How well do first-principles methods describe half-Heusler MgCuSb?

Lattice constant a. Calculations give 6.166 Å with DFT (PBEsol), 6.186 Å with r2SCAN meta-GGA and 6.252 Å with DFT (PBE). In the lab it is 6.152 Å (cubic fluorite-like).

Volume. Calculations give 19.4 Å³/atom with PBE+D3, 18.57 Å³/atom with PBEsol+D3(BJ), 19.78 Å³/atom with HISS, 19.94 Å³/atom with HSE06 hybrid DFT, 20.35 Å³/atom with DFT (PBE), 20.73 Å³/atom with BEEF-vdW, 19.37 Å³/atom with SCAN, 18.78 Å³/atom with DFT-LDA, 20.18 Å³/atom with PET-OMat-S (machine-learned potential), 19.51 Å³/atom with r²SCAN+rVV10, 19.67 Å³/atom with PET-MAD-S 1.6 (machine-learned potential), 19.73 Å³/atom with r2SCAN meta-GGA, 19.52 Å³/atom with DFT (PBEsol) and 19.41 Å³/atom with mBEEF. Experiment gives 19.55 Å³/atom (diffraction).